Li8GeO6 (P63cm): theory against experiment

Lattice constant c. Calculations give 10.71 Å with PBEsol and 10.51 Å with LDA. Measurements give 10.722 Å (diffraction).

Lattice constant a. Calculations give 5.386 Å with LDA and 5.483 Å with PBEsol. Experiment gives 5.501 Å (diffraction).

Volume. Calculations give 9.211 Å³/atom with PET-MAD-S 1.6 (machine-learned potential), 9.259 Å³/atom with PET-OMAD-S (machine-learned potential), 9.296 Å³/atom with PBEsol, 9.23 Å³/atom with r²SCAN, 9.583 Å³/atom with rigid-ion Morse (force field), 9.552 Å³/atom with PET-OMat-S (machine-learned potential), 9.747 Å³/atom with MACE-MPA-0 (machine-learned potential), 8.797 Å³/atom with LDA and 9.332 Å³/atom with MACE-MPA-0+D3(BJ) (machine-learned potential). Measurements give 9.37 Å³/atom (diffraction).